Calculated properties

SevenNet-l3i5 (machine-learned potential) run on Y4IrTe3 (space group Cmmm) finished: atomic volume = 29.2 Å^3/atom
HSE06+D3(BJ) run on PoSbBr (space group No. 156) finished: atomic volume = 31.6 Å^3/atom
DFT-r2SCAN run on intermetallic Sr2PtAuGa12 (space group No. 139), +1% isotropic strain within the (100) plane finished: atomic volume = 19.9 Å^3/atom
PET-OMat-S (machine-learned potential) run on intermetallic Rh2CoNiAl4 (space group No. 99) finished: atomic volume = 12.7 Å^3/atom
CHGNet 0.3.0+D3(BJ) (machine-learned potential) run on C18H4F4N4S4 (space group No. 2) (remark: doubtful: it relaxed to a cell whose proportions differ from the given one's by over 8%) finished: atomic volume = 11.8 Å^3/atom [experiment: volume 12.15 Å³/atom (93 K, diffraction)]
PET-OMat-S (machine-learned potential) run on intermetallic MnRh5Cu2 (space group No. 139) finished: atomic volume = 13.4 Å^3/atom
DFT-HSE06 run on intermetallic Hf2ZrCo (space group No. 36), -0.8% strain applied along the [100] axis finished: atomic volume = 19.4 Å^3/atom
DFT-r2SCAN run on thallium magnesium hydride (Tl2MgH4) (space group No. 139) finished: atomic volume = 15.4 Å^3/atom
SevenNet-0 (machine-learned potential) run on Fe5GaZn2 (space group P4/mmm) finished: atomic volume = 12.6 Å^3/atom
DFT (LDA) run on molybdenum cobalt nickel silicide (Mo3Co2NiSi3) (space group No. 156) finished: atomic volume = 13.7 Å^3/atom
DFT-r2SCAN run on palladium silver copper oxide (PdAgCuO4) (space group No. 74) finished: atomic volume = 11.8 Å^3/atom
SevenNet-0 (machine-learned potential) run on CdSn3S3Se (space group No. 160) finished: atomic volume = 25.4 Å^3/atom
SevenNet-l3i5 (machine-learned potential) run on intermetallic Ti2FeCo2 (space group No. 71), -2% strain applied along the [001] axis finished: atomic volume = 13.5 Å^3/atom
DFT-HSE06 run on RuCo2CuRh2Al6 (space group Pmm2) finished: atomic volume = 12.5 Å^3/atom
DFT-r2SCAN run on MgCu2SiSSe3 (space group Cm), Cm order with 50% unlike pairs finished: atomic volume = 21.1 Å^3/atom
HISS run on monoclinic barium bismuthate (space group No. 12), under an applied pressure of 6 GPa finished: atomic volume = 15.5 Å^3/atom [experiment: BaBiO3 (C2/m) at ambient pressure: volume 16.35 Å³/atom (diffraction)]